First-principles data

According to DFT (PBEsol), K2Li2ThS4 [C2/m] has a mean atomic volume of 23.6 Å^3/atom.

At the DFT (PBEsol) level, Pd4AgGaP [P4/mmm] shows a mean atomic volume of 14.8 Å^3/atom.

At the vdW-DF-C09 level, HfSnS4 [P3m1] (+1.5% biaxial strain in the (0001) plane) shows a mean atomic volume of 22.8 Å^3/atom.

According to HSE06 hybrid DFT, Mg3Zn2Cu [Cmmm] has a mean atomic volume of 17.2 Å^3/atom.

According to optPBE-vdW, SiGeSe4O12 [P-1] has a mean atomic volume of 13.9 Å^3/atom.

According to PET-OMat-S (machine-learned potential), Cd2Hg2ZnS5 [I-4m2] (-0.5% biaxial strain in the (001) plane) has a mean atomic volume of 25.1 Å^3/atom.

At the SG4 level, In3GaP2Sb2 [R3m] (+2.4% biaxial strain in the (0001) plane) shows a mean atomic volume of 29.1 Å^3/atom.

At the rVV10 level, Mo2O2BrCl7 [P1] shows a mean atomic volume of 23.4 Å^3/atom.

According to HSE06 hybrid DFT, Hf5Ga2C3 [R-3m] (at 4 GPa) has a mean atomic volume of 15.2 Å^3/atom.

According to MACE-MPA-0 (machine-learned potential), MgCd2Te3 [Cmc2_1] has a mean atomic volume of 36.2 Å^3/atom.

According to r2SCAN meta-GGA, PbGe2SSe2 [P-3m1] has a mean atomic volume of 23.5 Å^3/atom.

According to HISS, AgCu2AsO4 [I-42m] (remark: doubtful: it relaxed to a cell whose proportions differ from the given one's by over 8%) has a mean atomic volume of 12.8 Å^3/atom.

According to r²SCAN-L, MgHfPd2 [Fm-3m] (+3% biaxial strain in the (111) plane) has a mean atomic volume of 17.7 Å^3/atom.

According to r2SCAN meta-GGA, Zr4CN2O [P2/m] has a mean atomic volume of 12.3 Å^3/atom.

According to HSE06 hybrid DFT, In4Sb3Se [Pmm2] has a mean atomic volume of 27.5 Å^3/atom.

At the r2SCAN meta-GGA level, CsRb2As [Fm-3m] shows a mean atomic volume of 39.2 Å^3/atom.

At the r²SCAN+SOC level, Ti2PtAl3 [Cmmm] shows a mean atomic volume of 15.3 Å^3/atom.

At the r2SCAN meta-GGA level, K2CuIrH6 [P-3m1] (+0.5% biaxial strain in the (0001) plane) shows a mean atomic volume of 14.0 Å^3/atom.

At the AM05 level, TiNiGe [Pnma] (+1.5% biaxial strain in the (001) plane) shows a mean atomic volume of 13.8 Å^3/atom.

According to r2SCAN meta-GGA, SrGa2Al4 [Cmmm] has a mean atomic volume of 19.7 Å^3/atom.

According to DFT-LDA, CaCd2Zn2Te5 [Imm2] has a mean atomic volume of 32.3 Å^3/atom.

At the r²SCAN+SOC level, TaMo6 [R-3m] (-1% biaxial strain in the (0001) plane) shows a mean atomic volume of 15.8 Å^3/atom.

According to BEEF-vdW, GaAl2N3 [Imm2] has a mean atomic volume of 11.1 Å^3/atom.

According to r2SCAN meta-GGA, CsKTl2O2 [Cm] has a mean atomic volume of 26.7 Å^3/atom.

At the r²SCANh level, LiCu2PSe4 [I-42m] shows a mean atomic volume of 21.2 Å^3/atom.

At the HISS level, Sn9C [R3m] shows a mean atomic volume of 30.7 Å^3/atom.

At the PET-OMat-S (machine-learned potential) level, AlB4P5 [R3m] shows a mean atomic volume of 13.2 Å^3/atom.

According to r2SCAN meta-GGA, Ta2Li [P2_1/m] (at 15 GPa) has a mean atomic volume of 15.4 Å^3/atom.

At the OFR2 level, ilmenite-type magnesium metagermanate [R-3] (+1.5% biaxial strain in the (10-10) plane) shows a mean atomic volume of 9.9 Å^3/atom. Experiment gives unstrained MgGeO3 (R-3) a volume of 9.67 Å³/atom (diffraction).

At the DFT-LDA level, HgCd2SSe2 [P3m1] shows a mean atomic volume of 21.2 Å^3/atom.

According to PET-MAD-S 1.6 (machine-learned potential), BaCa5Sr3Mg3 [Cmm2] has a mean atomic volume of 42.4 Å^3/atom.

According to DFT (PBEsol), YVO4 (yttrium vanadate) [I4_1/amd] (at 3 GPa) has a mean atomic volume of 12.9 Å^3/atom. As measured, YVO4 (I41/amd) at ambient pressure has a volume of 13.28 Å³/atom (diffraction).